DFT results

With PBEsol, we obtain for Au2CuSn3 (P-3m1) a length of lattice vector a of 4.268 Å, a lattice parameter c of 16.00 Å, a calculated density of 10.70 g/cm^3 and an average nearest-neighbor distance of 2.698 Å.

Calculations on MgTe (P63mc) (at 3 GPa) with PBE yield a length of lattice vector a of 4.492 Å, a lattice parameter c of 14.63 Å, a calculated density of 3.946 g/cm^3, an average nearest-neighbor distance of 2.748 Å, a smallest first-neighbour distance of tellurium of 2.746 Å and a maximum distance from Te to its first-shell neighbors of 2.750 Å. In experiments on MgTe (hexagonal, P63mc) at ambient pressure, the density is 3.86 g/cm³.

With PBEsol, we obtain for Ta3CN2 (Amm2) a length of lattice vector a of 2.911 Å, a cell length b of 9.154 Å, a lattice parameter c of 5.171 Å, a calculated density of 14.05 g/cm^3, an average nearest-neighbor distance of 2.087 Å and a smallest first-neighbour distance of nitrogen of 2.037 Å.

With PBEsol, we obtain for ordered Cd0.5Mg0.5Te (P3m1) (+0.8% equibiaxial strain in (0001)) a length of lattice vector a of 4.612 Å, a lattice parameter c of 7.413 Å, a calculated density of 4.766 g/cm^3, an average nearest-neighbor distance of 2.803 Å, a smallest first-neighbour distance of magnesium of 2.797 Å and a maximum distance from Mg to its first-shell neighbors of 2.800 Å.

With PBEsol, we obtain for BiFeO3 (R3c) (no spin) a length of lattice vector a of 5.403 Å, a lattice parameter c of 12.83 Å, a calculated density of 9.606 g/cm^3 and an average nearest-neighbor distance of 2.003 Å. Measurements on BiFeO3 (rhombohedral R3c) find a density of 8.33 g/cm³ (powder, X-ray density, XRD Rietveld). Measurements on BiFeO3 (rhombohedral perovskite, R3c) find a = 5.574, c = 13.858 Å (powder, calcined at 860 C, multiphase sample, XRD Rietveld).

With PBEsol, we obtain for Fe5Co2MnNi2 (P4/mmm) a length of lattice vector a of 2.850 Å, a lattice parameter c of 13.48 Å, a calculated density of 8.639 g/cm^3 and an average nearest-neighbor distance of 2.416 Å.

With PBE+D3(BJ), we obtain for ordered VS1.5Se0.5 (P-6m2) (-1.5% equibiaxial strain in (0001)) a length of lattice vector a of 3.132 Å, a lattice parameter c of 23.66 Å, a calculated density of 4.577 g/cm^3, an average nearest-neighbor distance of 2.368 Å, a smallest first-neighbour distance of sulfur of 2.340 Å and a maximum distance from S to its first-shell neighbors of 2.344 Å.

Calculations on ordered ZnS0.25Se0.75 (P1) (42% unlike-species pairs, Cm ordering) with r2SCAN yield a length of lattice vector a of 3.957 Å, a cell length b of 6.851 Å, a lattice parameter c of 6.853 Å, a calculated density of 5.029 g/cm^3 and an average nearest-neighbor distance of 2.392 Å.

With PBE+D3(BJ), we obtain for Bi2TeI (R-3m) a length of lattice vector a of 4.394 Å, a lattice parameter c of 52.55 Å, a calculated density of 7.626 g/cm^3, an average nearest-neighbor distance of 3.107 Å, a smallest first-neighbour distance of bismuth of 3.042 Å and a maximum distance from Bi to its first-shell neighbors of 3.278 Å. When it is measured, a = 4.38 Å (XRD).

With PBE, we obtain for ordered Zn3Ga0.5Al1.5O6 (Cm) (under uniaxial strain of -1% in the [001] direction) a length of lattice vector a of 28.09 Å, a cell length b of 3.183 Å, a lattice parameter c of 5.426 Å, a calculated density of 5.043 g/cm^3, an average nearest-neighbor distance of 1.946 Å and a smallest first-neighbour distance of aluminum of 1.777 Å.

With PBEsol, we obtain for La2RuAlO6 (P4/mmm) (P = 5 GPa) a length of lattice vector a of 3.825 Å, a lattice parameter c of 7.633 Å, a calculated density of 7.464 g/cm^3, an average nearest-neighbor distance of 2.041 Å, a smallest first-neighbour distance of lanthanum of 2.685 Å and a maximum distance from La to its first-shell neighbors of 2.718 Å.

Calculations on MgScAlO4 (R3m) (P = 4 GPa) with PBEsol yield a length of lattice vector a of 3.219 Å, a lattice parameter c of 24.64 Å, a calculated density of 3.610 g/cm^3 and an average nearest-neighbor distance of 1.915 Å.